Computed values

| Crystal | Space group | Case | Theory | Remark | Result | expt. |
|---|---|---|---|---|---|---|
| Hf₂SnS₂Se₄ | P3m1 | - | r2SCAN+D3(BJ) | - | formation enthalpy -1.3 eV/atom | - |
| AgInSe₂ | P4₂/m | - | PBEsol | doubtful: it relaxed to a cell whose proportions differ from the given one's by over 8% | harmonic mean of the directional hole effective masses 0.739 m0 | - |
| O3-NaScO2 | R-3m | +4.5% shear strain between [0001] and [1-100] | DD-RSH-CAM | - | absorption edge at α = 10 μm⁻¹ 8.363 eV; reflectance R at λ = 589 nm 7.281 %; optical constant n at 589 nm 1.739; absorption index k at 589 nm 0.000; optical constant n at 193 nm 1.960; absorption index k at 193 nm 0.000 | - |
| RhNiAgIn₃ | Amm2 | under biaxial strain of +1% in the (001) plane | r2SCAN | - | DOS within ~0.2 eV of E_F 0.411 states/eV per atom; average of the two in-plane principal stresses (tension taken as positive) 1.829 GPa | - |
| LaBi₂O₄Cl | P4/mmm | under biaxial strain of +0.5% in the (001) plane | HSE06 | - | calculated minimum direct band gap 2.660 eV; harmonic mean of the directional hole effective masses 0.959 m0; median ħω of optical transitions 7.438 eV | unstrained LaBi2O4Cl (P21/c): band gap = 2.79 eV (powder, optical absorption edge) |
| RbHgCO3F | P-6m2 | - | SevenNet-0 (machine-learned potential) | - | single-crystal elastic constant C44 13.20 GPa; ν_VRH 0.364; polycrystalline P-wave velocity 3.560 km/s; polycrystalline shear wave velocity 1.645 km/s; Debye temperature from elastic constants 219.4 K | - |
| MoMn₃Te₄ | P4̄3m | - | PBEsol | doubtful | volume per atom 25 Å3/atom | - |
| V₃B₄ | Immm | at a pressure of 6 GPa | r2SCAN-L | - | volume per atom 8 Å3/atom | V3B4 (Immm) at ambient pressure: volume = 8.62 Å³/atom (295 K, diffraction) |
| NiIn₂O₄ spinel | - | magnetic ordering: ferromagnetic | r2SCAN | - | a-axis lattice constant 8.919 Å; density ρ 6.596 g/cm^3; ⟨d_NN⟩ 2.056 Å | - |
| CsGaSe₃ | Cc | - | HSE06 | - | calculated minimum direct band gap 2.896 eV | CsGaSe3 (monoclinic, one-dimensional chains with diselenide units, P21/c): band gap = 2.17 eV (powder, UV/vis diffuse reflectance) |
| C₃H₅NO₂ | P1̄ | - | DD-RSH-CAM | - | calculated E_gap 9.7 eV | - |
| ZnHgSSe | P2/m | - | r2SCAN | - | density ρ 7.752 g/cm^3; ⟨d_NN⟩ 2.677 Å; a-axis lattice constant 6.633 Å; b 3.869 Å; cell parameter along the c axis 6.643 Å; cell angle beta (conventional cell) 108.7 ° | - |